First-principles data

According to LAK, the Fe-Ni compound Fe3Ni (space group C2/m) has a calculated VBM–CBM gap of 0.00 eV. At the HSE level, ScCo2AlGa (space group Cmmm) (1 + 1 superlattice) shows a calculated VBM–CBM gap of 0.00 eV. According to HSE12, Cr3Si-type V3Pt has a calculated VBM–CBM gap of 0.00 eV. Experimentally, V3Pt (Pm-3n) has a band gap of 0 eV (A15, a metal, no gap). At the HSE level, Ca2CdZnSe2S2 (space group Pm) ((2+2) SL) shows a calculated VBM–CBM gap of 2.65 eV. At the HISS level, the gold manganese rhodium sulfide Au2MnRhS4 (space group P2/c) ((2+2) SL) (remark: doubtful: the cell isn't fully relaxed) shows a calculated VBM–CBM gap of 0.00 eV. According to r²SCAN+D3(BJ), the indium gallium bismuth arsenide InGaBiAs (space group Pmm2) ((1+1) SL) has a calculated VBM–CBM gap of 0.00 eV. At the GGA-PBEsol level, zircon-type lutetium orthovanadate (space group I41/amd) shows a calculated VBM–CBM gap of 2.88 eV. Experiment gives it a band gap of 3.76 eV (optical absorption). At the r²SCAN level, InAl2NAsP (space group Pc) ((2+2) SL) shows a calculated VBM–CBM gap of 0.00 eV. According to GGA-PBEsol, ZrSnS4 (space group I-4) has a calculated VBM–CBM gap of 1.37 eV. At the GGA-PBEsol level, the hafnium zirconium carbide Hf2Zr2C (space group P4mm) ((2+2) SL) shows a calculated VBM–CBM gap of 0.00 eV. At the B3LYP level, AsTeS2 (space group P1) shows a calculated VBM–CBM gap of 1.83 eV. At the r²SCAN level, HfZrCSi (space group Pm) shows a calculated VBM–CBM gap of 0.00 eV. At the GGA-PBEsol level, Pt4CoNi (space group P4/nmm) shows a calculated VBM–CBM gap of 0.00 eV. According to PBEsol0, AgPO2 (space group Pm) has a calculated VBM–CBM gap of 2.81 eV. According to BLYP, the Ti-Nb-Al compound TiNbAl2 (space group P4/mmm) ((1+1) SL) has a calculated VBM–CBM gap of 0.00 eV. According to DFT-LDA, the rubidium silver cadmium selenide RbAgCdSe2 (space group I-4m2) has a calculated VBM–CBM gap of 0.44 eV. According to r²SCAN, MgPt2In (space group P4/mmm) has a calculated VBM–CBM gap of 0.00 eV. At the LDA+U+SOC level, the cesium scandium oxide CsScO2 (space group R-3m) shows a calculated VBM–CBM gap of 2.09 eV. According to PBEsol+U, the holmium titanium germanide HoTiGe (space group P4/nmm) has a calculated VBM–CBM gap of 0.00 eV. According to GGA-PBEsol, Zn2HfSnO6 (space group R3) (1 + 1 superlattice) has a calculated VBM–CBM gap of 2.65 eV. At the HSE level, the Ti-Ga-Ru-Ir compound TiGaRuIr (space group R-3m) ((2+2) SL) shows a calculated VBM–CBM gap of 1.04 eV. At the HSE level, SrSnN2 (space group I-42d) shows a calculated VBM–CBM gap of 2.27 eV. At the r²SCAN level, Na4SiGeO6 (space group Cm) (2 + 2 superlattice) shows a calculated VBM–CBM gap of 4.02 eV. According to r²SCAN, Zr4CoRh (space group P4/mmm) (1 + 1 superlattice) has a calculated VBM–CBM gap of 0.00 eV. According to vdW-DF3-opt2, zinc-blende mercury selenide (space group F-43m) has a calculated VBM–CBM gap of 0.00 eV. Experimentally, it has a band gap of 0.0 eV (zero-gap material). At the DD-RSH-CAM level, the potassium scandium indium oxide K2ScInO4 (space group P-6m2) ((2+2) SL) shows a calculated VBM–CBM gap of 5.32 eV. According to TASK, the Pd-Al compound PdAl2 (space group Fm-3m) has a calculated VBM–CBM gap of 0.00 eV. According to HISS, the magnesium manganese tungsten oxide MgMnW2O8 (space group P2) ((1+1) SL) (remark: not the ground state) has a calculated VBM–CBM gap of 3.97 eV. According to GGA-PBEsol, the Ba-Sr-Zn-Bi compound BaSrZn4Bi4 (space group Pmmn) ((2+2) SL) has a calculated VBM–CBM gap of 0.00 eV. According to WC, the Cr-Fe-Pt compound CrFePt2 (space group Pmm2) (remark: not the ground state) has a calculated VBM–CBM gap of 0.00 eV. At the GGA-PBEsol level, Pb2CdSnSe2S2 (space group P2/m) ((2+2) SL) shows a calculated VBM–CBM gap of 0.00 eV. At the DD-r²SCANH level, aluminum niobate (space group Fd-3m) shows a calculated VBM–CBM gap of 7.32 eV.